Computed values

## cesium yttrium hydride (CsY₂H₇) [Cmmm]
TPSSh results
calculated band gap: 3.36 eV

## calcium fluoride hydride (CaHF) [F4̄3m]
HSE06 results
calculated band gap: 6.18 eV

## SrAg2Hg6 [Immm]
HSE06 results
calculated band gap: 0.00 eV

## lead cadmium selenide (Pb₃CdSe₄) [P4/mmm], (100) plane strained biaxially by -2%
r²SCAN results
calculated band gap: 0.00 eV

## tantalum hafnium nitride (TaHf₇N₄) [P3m1], biaxially strained by +1.6% in the (0001) plane, cell otherwise fixed
mBEEF results
calculated band gap: 0.00 eV

## ordered Nb₂In₀.₅Ga₀.₅C [P6̄m2]
HSE06 results
calculated band gap: 0.00 eV

## scandium molybdenum nitride (ScMoN₂) [Pmm2], cell parameters taken from VMoN₂
MS-PBEl results
calculated band gap: 0.00 eV

## NaCl-type zinc monosulfide, (001) plane strained biaxially by -1.6%
HSE06 results
remark: doubtful
calculated band gap: 0.58 eV
experiment: unstrained ZnS (β, zincblende, F-43m): band gap = 3.84 eV

## C₂₇H₂₂N₂O [P1̄], at a pressure of 3 GPa
DD-r²SCANH results
calculated band gap: 3.17 eV

## 1T-titanium disulphide, +1.5% [11̄00]/[112̄0] shear strain
rev-vdW-DF2 results
calculated band gap: 0.00 eV
experiment: TiS2 (P-3m1): band gap = 0.3 eV (give or take 0.1, an indirect gap, at an unstated temperature, by angle-resolved photoemission, on a nearly stoichiometric sample)

## WCo3 [Pm-3n], spins ferromagnetic
r²SCAN results
calculated band gap: 0.00 eV

## intermetallic Cu₃AgGa₅ [I4̄m2]
r²SCAN results
calculated band gap: 0.00 eV